## silver indium ditelluride (#121), +1% (110) biaxial strain
PBEsol results
average volume per atom: 33.5 Å³ per atom
experimental value: unstrained AgInTe2 (I-42d): volume 33.02 Å³/atom (diffraction)